DFT results

Task: estimate the PET-OMat-S (machine-learned potential) result for lithium strontium titanium hydride (LiSrTiH6) (F-43m, cubic).
Answer: arithmetic mean of the Voigt and Reuss shear moduli 21.19 GPa, isotropic Young's modulus in the Voigt–Reuss–Hill (VRH) scheme 53.18 GPa, elastic stiffness coefficient c11 63.98 GPa, elastic stiffness coefficient c12 22.23 GPa, elastic stiffness coefficient c44 21.40 GPa and Poisson's ratio (Voigt–Reuss–Hill average) 0.255

Q: What does SevenNet-l3i5 (machine-learned potential) give for lutetium sulfide (LuS) (Fm-3m, cubic) (with the lattice vectors of YS)?
A: The arithmetic mean of the Voigt and Reuss shear moduli is 24.95 GPa, the isotropic Young's modulus in the Voigt–Reuss–Hill (VRH) scheme is 66.70 GPa, the elastic stiffness coefficient c11 is 129.0 GPa, the elastic stiffness coefficient c12 is 37.74 GPa, the elastic stiffness coefficient c44 is 16.25 GPa and the Poisson's ratio (Voigt–Reuss–Hill average) is 0.337.

Q: What does PBEsol give for BiAl3AsSb (P3m1, trigonal)?
A: The arithmetic mean of the Voigt and Reuss shear moduli is 27.89 GPa, the isotropic Young's modulus in the Voigt–Reuss–Hill (VRH) scheme is 71.32 GPa, the elastic stiffness coefficient c11 is 94.69 GPa, the elastic stiffness coefficient c12 is 35.89 GPa, the elastic stiffness coefficient c13 is 29.11 GPa and the elastic stiffness coefficient c33 is 106.0 GPa.

Task: estimate the MACE-MPA-0 (machine-learned potential) result for the Fe-Co-Pd compound Fe2Co2Pd (I4mm, tetragonal) (remark: doubtful: it relaxed to a cell whose proportions differ from the given one's by over 8%).
Answer: arithmetic mean of the Voigt and Reuss shear moduli 63.60 GPa, isotropic Young's modulus in the Voigt–Reuss–Hill (VRH) scheme 170.4 GPa, elastic stiffness coefficient c11 224.1 GPa, elastic stiffness coefficient c12 137.3 GPa, elastic stiffness coefficient c13 166.8 GPa and elastic stiffness coefficient c33 202.9 GPa

Q: What does PET-OMat-S (machine-learned potential) give for the Pt-Cu-Al compound Pt3CuAl4 (R3, rhombohedral)?
A: The arithmetic mean of the Voigt and Reuss shear moduli is 58.71 GPa, the isotropic Young's modulus in the Voigt–Reuss–Hill (VRH) scheme is 157.6 GPa, the elastic stiffness coefficient c11 is 254.3 GPa, the elastic stiffness coefficient c12 is 125.6 GPa, the elastic stiffness coefficient c13 is 126.8 GPa and the elastic stiffness coefficient c33 is 232.3 GPa.

Task: estimate the MACE-MPA-0 (machine-learned potential) result for W5Ge3Si7 (Fmm2).
Answer: arithmetic mean of the Voigt and Reuss shear moduli 172.6 GPa, isotropic Young's modulus in the Voigt–Reuss–Hill (VRH) scheme 423.9 GPa, Poisson's ratio (Voigt–Reuss–Hill average) 0.228, isotropic aggregate V_P 6.817 km/s, v_t (polycrystal) 4.047 km/s and θ_D from elastic constants 553.5 K

Q: What does PET-OMAD-S (machine-learned potential) give for strontium magnesium telluride (SrMgTe4) (P21/c, monoclinic)?
A: The arithmetic mean of the Voigt and Reuss shear moduli is 11.55 GPa and the isotropic Young's modulus in the Voigt–Reuss–Hill (VRH) scheme is 31.04 GPa.

Task: estimate the PBEsol result for yttrium lutetium tantalum oxide (YLuTa2O8) (P2, monoclinic).
Answer: arithmetic mean of the Voigt and Reuss shear moduli 73.61 GPa and isotropic Young's modulus in the Voigt–Reuss–Hill (VRH) scheme 190.3 GPa

Q: What does PBEsol give for InGa2AlO6 (R3)?
A: The arithmetic mean of the Voigt and Reuss shear moduli is 89.57 GPa, the isotropic Young's modulus in the Voigt–Reuss–Hill (VRH) scheme is 234.5 GPa, the elastic stiffness coefficient c11 is 363.0 GPa, the elastic stiffness coefficient c12 is 167.0 GPa and the elastic stiffness coefficient c13 is 120.6 GPa.

Q: What does PBE give for lithium strontium niobium oxide (LiSr3NbO6) (R-3c, rhombohedral)?
A: The arithmetic mean of the Voigt and Reuss shear moduli is 46.93 GPa, the isotropic Young's modulus in the Voigt–Reuss–Hill (VRH) scheme is 120.2 GPa, the elastic stiffness coefficient c11 is 164.9 GPa, the elastic stiffness coefficient c12 is 73.98 GPa and the elastic stiffness coefficient c13 is 42.83 GPa.

Q: What does LDA give for Al2PAs (Pmn21)?
A: The arithmetic mean of the Voigt and Reuss shear moduli is 46.04 GPa, the isotropic Young's modulus in the Voigt–Reuss–Hill (VRH) scheme is 116.2 GPa, the Poisson's ratio (Voigt–Reuss–Hill average) is 0.262, the estimated Vickers hardness (empirical correlation) is 6.952 GPa and the isotropic aggregate V_P is 6.740 km/s.

Task: estimate the PBEsol result for tin oxide (SnO) (Fm-3m, cubic).
Answer: arithmetic mean of the Voigt and Reuss shear moduli 23.95 GPa, isotropic Young's modulus in the Voigt–Reuss–Hill (VRH) scheme 66.84 GPa, Poisson's ratio (Voigt–Reuss–Hill average) 0.395, isotropic aggregate V_P 4.447 km/s, v_t (polycrystal) 1.851 km/s and θ_D from elastic constants 247.4 K
Experimentally, SnO (P4/nmm) has a Debye temperature of 204 K (crystalline, from Sn-119 recoil-free fraction, Mossbauer f-factor).

Task: estimate the PET-OMat-S (machine-learned potential) result for lithium titanium vanadium oxide (LiTiV2O6) (Cm, monoclinic).
Answer: arithmetic mean of the Voigt and Reuss shear moduli 44.31 GPa and isotropic Young's modulus in the Voigt–Reuss–Hill (VRH) scheme 112.1 GPa

Task: estimate the PET-OMAD-S (machine-learned potential) result for SnSi2Ge3 (Cm, monoclinic) (Cm-type ordering).
Answer: arithmetic mean of the Voigt and Reuss shear moduli 33.32 GPa, isotropic Young's modulus in the Voigt–Reuss–Hill (VRH) scheme 85.42 GPa, maximum zone-centre phonon frequency ω_max of the modelled cell 387.3 cm-1 and energy relative to the ordered Imm2 structure 13.54 meV per atom

Q: What does PBEsol give for indium aluminum oxide (InAl3O6) (R-3, rhombohedral)?
A: The arithmetic mean of the Voigt and Reuss shear moduli is 95.81 GPa, the isotropic Young's modulus in the Voigt–Reuss–Hill (VRH) scheme is 242.3 GPa, the elastic stiffness coefficient c11 is 372.2 GPa, the elastic stiffness coefficient c12 is 104.0 GPa and the elastic stiffness coefficient c13 is 75.47 GPa.

Q: What does PET-OMAD-S (machine-learned potential) give for TiSiC2 (P3m1, trigonal)?
A: The arithmetic mean of the Voigt and Reuss shear moduli is 77.57 GPa, the isotropic Young's modulus in the Voigt–Reuss–Hill (VRH) scheme is 203.6 GPa, the elastic stiffness coefficient c11 is 321.5 GPa, the elastic stiffness coefficient c12 is 108.3 GPa, the elastic stiffness coefficient c13 is 104.7 GPa and the elastic stiffness coefficient c33 is 349.6 GPa.

Task: estimate the MACE-MPA-0 (machine-learned potential) result for Ru4CSi3 (R3).
Answer: arithmetic mean of the Voigt and Reuss shear moduli 74.29 GPa, isotropic Young's modulus in the Voigt–Reuss–Hill (VRH) scheme 192.7 GPa, elastic stiffness coefficient c11 286.8 GPa, elastic stiffness coefficient c12 116.2 GPa, elastic stiffness coefficient c13 72.06 GPa and elastic stiffness coefficient c33 329.6 GPa

Task: estimate the PBE result for fluorite TiO2 (Fm-3m).
Answer: arithmetic mean of the Voigt and Reuss shear moduli 63.04 GPa, isotropic Young's modulus in the Voigt–Reuss–Hill (VRH) scheme 174.6 GPa, elastic stiffness coefficient c11 599.7 GPa, elastic stiffness coefficient c12 77.90 GPa and elastic stiffness coefficient c44 9.76 GPa
When TiO2 (rutile, P42/mnm) is measured, the shear modulus is 115 GPa (isotropic average) and the Young's modulus is 283 GPa (ceramic).

Task: estimate the PBE result for the Y-Ni-Bi compound YNiBi (F-43m, cubic) (with the lattice vectors of YPtBi).
Answer: arithmetic mean of the Voigt and Reuss shear moduli 31.75 GPa, isotropic Young's modulus in the Voigt–Reuss–Hill (VRH) scheme 77.54 GPa, elastic stiffness coefficient c11 99.57 GPa, elastic stiffness coefficient c12 19.71 GPa, elastic stiffness coefficient c44 27.23 GPa and maximum spin magnetic moment on a single atom 0.000 μ_B

Q: What does MACE-MPA-0 (machine-learned potential) give for Co3IrSi4 (R3)?
A: The arithmetic mean of the Voigt and Reuss shear moduli is 115.3 GPa, the isotropic Young's modulus in the Voigt–Reuss–Hill (VRH) scheme is 300.2 GPa, the elastic stiffness coefficient c11 is 396.9 GPa, the elastic stiffness coefficient c12 is 165.7 GPa, the elastic stiffness coefficient c13 is 176.5 GPa and the elastic stiffness coefficient c33 is 435.8 GPa.

Q: What does MACE-MPA-0 (machine-learned potential) give for GaIn4PSb4 (Cm, monoclinic)?
A: The arithmetic mean of the Voigt and Reuss shear moduli is 19.51 GPa, the isotropic Young's modulus in the Voigt–Reuss–Hill (VRH) scheme is 51.12 GPa, the Poisson's ratio (Voigt–Reuss–Hill average) is 0.310, the estimated Vickers hardness (empirical correlation) is 2.947 GPa, the isotropic aggregate V_P is 3.641 km/s and the v_t (polycrystal) is 1.911 km/s.

Q: What does PET-OMat-S (machine-learned potential) give for Zr5C2N3 (R-3m, rhombohedral)?
A: The arithmetic mean of the Voigt and Reuss shear moduli is 144.3 GPa, the isotropic Young's modulus in the Voigt–Reuss–Hill (VRH) scheme is 357.8 GPa, the elastic stiffness coefficient c11 is 419.2 GPa, the elastic stiffness coefficient c12 is 130.3 GPa, the elastic stiffness coefficient c13 is 142.3 GPa and the elastic stiffness coefficient c33 is 397.3 GPa.

Q: What does PET-MAD-S 1.6 (machine-learned potential) give for ZnGeN2 (R3m, rhombohedral)?
A: The arithmetic mean of the Voigt and Reuss shear moduli is 88.45 GPa, the isotropic Young's modulus in the Voigt–Reuss–Hill (VRH) scheme is 224.0 GPa, the elastic stiffness coefficient c11 is 304.1 GPa, the elastic stiffness coefficient c12 is 108.0 GPa, the elastic stiffness coefficient c13 is 71.25 GPa and the elastic stiffness coefficient c33 is 327.1 GPa.

Task: estimate the SevenNet-l3i5 (machine-learned potential) result for L12 Zn3Ti.
Answer: arithmetic mean of the Voigt and Reuss shear moduli 36.36 GPa, isotropic Young's modulus in the Voigt–Reuss–Hill (VRH) scheme 97.35 GPa, elastic stiffness coefficient c11 132.3 GPa, elastic stiffness coefficient c12 84.92 GPa, elastic stiffness coefficient c44 48.41 GPa and Poisson's ratio (Voigt–Reuss–Hill average) 0.339

Q: What does PET-OMat-S (machine-learned potential) give for the Y-Sc-Sn compound YScSn (I4/mmm, tetragonal)?
A: The arithmetic mean of the Voigt and Reuss shear moduli is 36.71 GPa, the isotropic Young's modulus in the Voigt–Reuss–Hill (VRH) scheme is 91.75 GPa, the elastic stiffness coefficient c11 is 90.77 GPa, the elastic stiffness coefficient c12 is 45.29 GPa, the elastic stiffness coefficient c13 is 38.34 GPa and the elastic stiffness coefficient c33 is 128.1 GPa.

Q: What does MACE-MPA-0 (machine-learned potential) give for HfZn2SiO6 (R3, rhombohedral)?
A: The arithmetic mean of the Voigt and Reuss shear moduli is 28.47 GPa, the isotropic Young's modulus in the Voigt–Reuss–Hill (VRH) scheme is 79.49 GPa, the elastic stiffness coefficient c11 is 278.9 GPa, the elastic stiffness coefficient c12 is 121.6 GPa, the elastic stiffness coefficient c13 is 51.58 GPa and the elastic stiffness coefficient c33 is 186.5 GPa.

Q: What does PBEsol give for niobium nitride (NbN) (I41md, tetragonal)?
A: The arithmetic mean of the Voigt and Reuss shear moduli is 248.9 GPa, the isotropic Young's modulus in the Voigt–Reuss–Hill (VRH) scheme is 599.7 GPa, the elastic stiffness coefficient c11 is 731.3 GPa, the elastic stiffness coefficient c12 is 158.6 GPa and the elastic stiffness coefficient c13 is 154.7 GPa.
Experimentally, NbN (hexagonal epsilon, P63/mmc) has a shear modulus of 201 GPa (ceramic, 300 K, ultrasonic measurements) and a Young's modulus of 510 GPa (ceramic, 300 K, ultrasonic measurements).

Task: estimate the EAM (force field) result for the Fe-Co-Ni compound FeCo2Ni (C2/m, monoclinic).
Answer: arithmetic mean of the Voigt and Reuss shear moduli 57.54 GPa, isotropic Young's modulus in the Voigt–Reuss–Hill (VRH) scheme 154.5 GPa, Poisson's ratio (Voigt–Reuss–Hill average) 0.342, isotropic aggregate V_P 5.269 km/s, v_t (polycrystal) 2.579 km/s and θ_D from elastic constants 386.0 K

Q: What does GFN1-xTB (tight binding) give for SiGe9 (R3m, rhombohedral)?
A: The arithmetic mean of the Voigt and Reuss shear moduli is 34.10 GPa, the isotropic Young's modulus in the Voigt–Reuss–Hill (VRH) scheme is 87.98 GPa, the elastic stiffness coefficient c11 is 118.9 GPa, the elastic stiffness coefficient c12 is 48.09 GPa, the elastic stiffness coefficient c13 is 42.66 GPa and the elastic stiffness coefficient c33 is 124.0 GPa.

Q: What does PET-MAD-S 1.6+D3(BJ) (machine-learned potential) give for indium scandium nitride (InSc2N3) (Immm, orthorhombic)?
A: The arithmetic mean of the Voigt and Reuss shear moduli is 132.3 GPa and the isotropic Young's modulus in the Voigt–Reuss–Hill (VRH) scheme is 324.7 GPa.

Task: estimate the LDA result for GeSi7 (Pmm2, orthorhombic).
Answer: arithmetic mean of the Voigt and Reuss shear moduli 65.09 GPa, isotropic Young's modulus in the Voigt–Reuss–Hill (VRH) scheme 158.7 GPa, Poisson's ratio (Voigt–Reuss–Hill average) 0.219, estimated Vickers hardness (empirical correlation) 9.829 GPa and isotropic aggregate V_P 8.011 km/s

Task: estimate the PBE result for Cd2HgZnTe4 (P3m1).
Answer: arithmetic mean of the Voigt and Reuss shear moduli 14.09 GPa, isotropic Young's modulus in the Voigt–Reuss–Hill (VRH) scheme 37.42 GPa, elastic stiffness coefficient c11 55.02 GPa, elastic stiffness coefficient c12 28.43 GPa and elastic stiffness coefficient c13 22.65 GPa